DFT results

Crystal; Space group; System; expt.; Functional; Remark; Result
Ta2O5; No. 65; biaxially strained by +2.4% in the (010) plane; unstrained Ta2O5 (phase not stated): band gap 4.0 eV (approximate); PBE0@PBE; -; computed band gap 4.4 eV
CoCu2Al3; Fmm2; -; -; PBE; doubtful: it includes the strain energy of another functional's geometry; formation energy per atom -0.1 eV per atom
LuYAl2O6; No. 155; -; -; SCAN; doubtful: it includes the strain energy of another functional's geometry; formation energy per atom -3.7 eV per atom
GeBi3SbTe7; No. 156; -; -; rev-vdW-DF2; -; "a 4.367 angstrom; c-axis length 24.01 angstrom; ρ 7.180 g/cc; average nearest-neighbor distance 3.066 angstrom"
VHfS2Se2; -; nanosheet; -; HSE03; -; maximum atom-resolved spin moment 1.587 μ_B
Fe2CoPd; No. 123; +0.8% uniaxial strain parallel to [100]; -; PBE; -; "c-axis length 6.706 angstrom; ρ 9.037 g/cc; average nearest-neighbor distance 2.516 angstrom; shortest bond length from Fe to its first coordination sphere 2.458 angstrom; first-shell Fe bond distance (max.) 2.999 angstrom; strain averaged over the two transverse directions -0.256 %"
HgZnS2; P63mc; -; -; LDA; -; formation energy per atom -0.6 eV per atom
ZrTaSi2; No. 47; -; -; revPBE; -; "N(E) within ~0.2 eV of E_F 0.495 states/eV per atom; Fermi velocity averaged over the Fermi surface 5.829 10⁵ m/s"
CuInSe2; No. 25; -; CuInSe2 (phase not stated): band gap 1.05 eV (77 K, luminescence); PBE+D3(BJ)+U; -; computed band gap 0.0 eV
La4InSnGe4; No. 83; -; -; r2SCAN; -; mean atomic volume 27 Å³/atom
Bi2OSI2; No. 115; -; -; PBE+D3(BJ); -; lowest optical phonon frequency at Γ (imaginary shown as negative) -85.45 cm^-1
hcp K; No. 194; -; K (Im-3m): density 0.859 g/cm³ (273 K); PBEsol; -; ρ 0.938 g/cc
Na3AsTe4; No. 114; -; -; PBE; -; N(E) within ~0.4 eV of E_F 0.265 states/eV per atom
TiMoS4; No. 187; applied [11-20]–[1-100] shear of +0.75%; -; GFN1-xTB (tight binding); -; "E_strain 0.136 meV/atom; shear stress τ 0.336 GPa"
TaRe; No. 129; -; -; LAK; -; formation energy per atom -0.3 eV per atom
ordered Ge0.5Sn0.5SSe; -; nanosheet, uniaxial strain of +2.4% parallel to the shortest primitive vector, no Poisson relaxation; -; LDA; -; hole effective mass (harmonic mean over directions) 0.438 m_0
Cd2InGaAl2O8; Pm; -; -; MACE-MPA-0 (machine-learned potential); -; formation energy per atom -2.1 eV per atom
In2AlN3; No. 119; same cell size and shape as Ga2AlN3; -; PBE; -; "average nearest-neighbor distance 1.916 angstrom; mean bond length between the In site and its 4 nearest neighbours 2.027 angstrom"
anhydrite (CaSO4); Cmcm; -2.4% biaxial strain in the (001) plane, other dimensions held; -; PBEsol; -; "average nearest-neighbor distance 1.623 angstrom; shortest bond length from Ca to its first coordination sphere 2.339 angstrom; first-shell Ca bond distance (max.) 2.452 angstrom"
TiPtTe4; P2/m; at 4 GPa; -; PBE+D3(BJ); -; "a 5.681 angstrom; lattice constant b 3.851 angstrom; c-axis length 6.539 angstrom; ρ 8.748 g/cc; average nearest-neighbor distance 2.698 angstrom; shortest bond length from Pt to its first coordination sphere 2.670 angstrom"
CaSc2NbO6; No. 155; -; -; PBE; -; formation energy per atom -2.9 eV per atom
SiC; No. 156; -; SiC (24-layer polytype, R3m): volume 10.37 Å³/atom (diffraction); PBE; -; mean atomic volume 11 Å³/atom
ordered Hf0.2Ti0.8N; No. 166; -0.75% uniaxial strain parallel to [11-20]; -; SevenNet-l3i5 (machine-learned potential); -; mean atomic volume 10 Å³/atom
Ga2AlAs3; No. 156; -; -; LDA; -; lowest optical phonon frequency at Γ (imaginary shown as negative) 58.53 cm^-1